First-principles data

## YNiB₂ (Amm2), +0.75% uniaxial strain along [100]
hybrid DFT (HSE06) results
calculated energy gap: 0.00 eV

## TiAs (P6₃/mmc), at 2.5 GPa
HSE03 results
calculated energy gap: 0.00 eV

## MgV₂S₆ (C2/m)
r2SCAN0 results
calculated energy gap: 2.33 eV

## ZrV3Ru4 (P4/mmm)
PBEsol+SOC results
calculated energy gap: 0.00 eV

## BaSrCa₂P₂O (I4mm), -0.5% uniaxial strain along [001]
TM results
calculated energy gap: 0.79 eV

## BaSrCaB2O6 (Cm)
hybrid DFT (HSE06) results
calculated energy gap: 5.62 eV

## PbZnBr₂I₂ (C2/m)
HSE06+D3(BJ) results
calculated energy gap: 3.07 eV

## Ruddlesden-Popper Sr₂TiO₄ (I4/mmm), +0.5% biaxial strain in the (110) plane
PBEsol+U results
calculated energy gap: 2.43 eV
experimental value: unstrained Sr2TiO4 (I4/mmm): band gap = 3.25 eV (powder, photoelectrochemical photocurrent spectrum)

## 2H-WSe₂ (P6₃/mmc), +1.5% biaxial strain in the (0001) plane
GFN1-xTB (tight binding) results
calculated energy gap: 1.36 eV
experimental value: unstrained WSe2 (2H, P63/mmc): band gap = 1.3 eV (time-resolved ARPES)

## ScGa₂AlN₄ (P2/m)
DFT (r2SCAN) results
calculated energy gap: 1.87 eV

## V3S2Se3Te (Cm)
HSE06+D3(BJ) results
calculated energy gap: 0.48 eV

## ZrTiW₄Mo₆ (C2/m), on the lattice of ZrTiV4Mo6
optPBE-vdW results
calculated energy gap: 0.00 eV

## WTi₂C₂Si (P6₃/mmc)
DFT (PBEsol) results
calculated energy gap: 0.00 eV

## Ti₃Hf (P6₃/mmc)
PBEsol+DMFT results
calculated energy gap: 0.00 eV

## AcAgOS (P4/nmm)
DFT (r2SCAN) results
calculated energy gap: 1.61 eV

## InAl5AsSb5 (P3m1), -1.5% biaxial strain in the (11-20) plane
DFT (LDA) results
calculated energy gap: 0.51 eV